At the rVV10 level, orthorhombic Ba₃BiAs₄ (Immm) shows a formation energy per atom of -0.9 eV/atom.

According to MACE-MPA-0+D3(BJ) (machine-learned potential), monoclinic MgIn₂Se₂S₂ (C2) has a softest optical mode frequency at q = 0 (negative if unstable) of 69.70 cm⁻¹.

According to PBE0-1/3, CdHg3MgTe5 (R3m) (at 1.5 GPa) has a calculated energy band gap of 1.7 eV.

Experiment gives CoCl2 (R-3m) an optical gap of 3.35 eV (single crystal, charge-transfer absorption edge). According to r2SCAN+rVV10, CoCl2 (Fm-3m) (remark: not the ground state) has a calculated energy band gap of 1.6 eV.

According to PBEsol+D3(BJ), tetragonal Na₂TlPO₄ (I4̄2m) has an average electron effective mass of 0.67 m0.

At the DFT (PBEsol) level, triclinic Cs₂CaSnO₄ (P1̄) (ordered P1̄ structure) shows a volume per atom of 17 Å3/atom.

According to r2SCAN+D3(BJ), trigonal Ca₆SO₂F₆ (P3̄1m) has a volume per atom of 15 Å3/atom.

According to DFT (PBEsol), tetragonal Sc₅SiTe₄ (I4/m) has a stiffness matrix element C33 of 178.5 GPa, a stiffness matrix element C44 of 26.99 GPa, a ν (Hill average) of 0.270, a vL (polycrystal) of 4.723 km s⁻¹, a shear sound speed (polycrystalline) of 2.651 km s⁻¹ and a Debye temperature (elastic) of 306.3 K.